TaI3Br2 in P-1 / r2SCAN+rVV10 / average volume per atom: 36.0 Å3/atom
SnCs in P42/nmc / r²SCAN / average volume per atom: 49.4 Å3/atom; vs lab value: SnCs (I41/acd): volume 45.51 Å³/atom (295 K, diffraction)
NiCo5Mn3Ge3 in Imm2 / r²SCAN / average volume per atom: 11.7 Å3/atom
Ca2YSbO6 in R-3 / HSE / average volume per atom: 13.3 Å3/atom
ReMoTiB6 in R3m, spin-restricted / r²SCAN / average volume per atom: 8.8 Å3/atom
SnNa2O3 in C2/m / GGA-PBE / average volume per atom: 12.6 Å3/atom
BiAgCs2I6 in I4/m / r2SCAN+rVV10 / average volume per atom: 42.8 Å3/atom
SnCsBr3 in Pbam / r2SCAN+rVV10 / average volume per atom: 38.6 Å3/atom